{"compound": "LaAu", "space_group": "#63", "method": "r2SCAN+rVV10", "volume [Å³ per atom]": 27.2}
{"compound": "Mo3SSe4Te", "space_group": "#8", "system": "(100) in-plane biaxial strain of -3.6%, no out-of-plane cell relaxation", "method": "rVV10", "lowest zone-centre optic mode frequency (negative when imaginary) [cm-1]": 85.99}
{"compound": "NbTa3", "space_group": "Immm", "system": "at 8 GPa", "method": "DFT (PBEsol)", "lowest zone-centre optic mode frequency (negative when imaginary) [cm-1]": 107.3}
{"compound": "Pd5Al", "space_group": "#12", "method": "PET-MAD-S 1.6 (machine-learned potential)", "volume [Å³ per atom]": 14.6}
{"compound": "InAl2N3", "space_group": "#44", "system": "ε_biax = +3.6% in the (001) plane", "method": "revPBE0", "theoretical band gap [eV]": 3.67}
{"compound": "RuNi5Sn2", "space_group": "#139", "method": "r2SCAN meta-GGA", "crystal density [g cm⁻³]": 9.949, "⟨dNN⟩ [Å]": 2.648, "lattice constant a [Å]": 5.296, "c [Å]": 7.522, "average Ru-site bond length (12 nearest neighbors) [Å]": 2.652}
{"compound": "Ge4SeTe3", "space_group": "#65", "method": "HSE06 hybrid DFT", "theoretical band gap [eV]": 0.34}
{"compound": "Rh3Ga", "space_group": "#194", "method": "PET-MAD-S 1.6 (machine-learned potential)", "elastic modulus C44 [GPa]": 25.07, "Poisson's ratio (Hill)": 0.394, "longitudinal sound speed in the polycrystalline material [km/s]": 5.043, "shear sound speed (polycrystalline) [km/s]": 2.111, "Debye temperature (elastic) [K]": 296.6}
{"compound": "aluminium nitride", "space_group": "#216", "system": "under uniaxial strain of -3% in the [110] direction", "experiment": "AlN (F-43m): smallest direct gap = 5.93 eV (film, spectroscopic ellipsometry)", "method": "evGW0@r2SCAN", "theoretical Eg (direct) [eV]": 6.375}
{"compound": "TlPbTeCl", "space_group": "R3m", "method": "DFT (PBEsol)", "lowest zone-centre optic mode frequency (negative when imaginary) [cm-1]": 41.52}
{"compound": "Mg2HgBe2S5", "space_group": "#119", "system": "pressurized to 1.5 GPa", "method": "r2SCAN meta-GGA", "lattice constant a [Å]": 3.715, "c [Å]": 27.86, "crystal density [g cm⁻³]": 3.692, "⟨dNN⟩ [Å]": 2.266, "average Be-site bond length (4 nearest neighbors) [Å]": 2.160}
{"compound": "stannite-type copper zinc tin sulphide", "method": "PET-OMat-S (machine-learned potential)", "lowest zone-centre optic mode frequency (negative when imaginary) [cm-1]": 73.21}
{"compound": "alpha-titanium", "space_group": "#194", "system": "under +1.5% shear between [11-20] and [1-100]", "method": "r2SCAN meta-GGA", "⟨dNN⟩ [Å]": 2.864, "distance from titanium to the closest atom in its first coordination shell [Å]": 2.864, "d_max from Ti to its first coordination shell [Å]": 2.955}
{"compound": "B7P2As3Sb2", "space_group": "#160", "method": "PET-OMAD-S+D3(BJ) (machine-learned potential)", "volume [Å³ per atom]": 13.8}
{"compound": "MgCd4Se5", "space_group": "I-4", "method": "r2SCAN meta-GGA", "remark": "without LO-TO splitting", "maximum zone-center phonon frequency (no LO-TO splitting) [cm-1]": 275}
{"compound": "Ir3Ge", "space_group": "I4/mcm", "method": "PET-OMAD-S (machine-learned potential)", "E_f [eV per atom]": -0.11}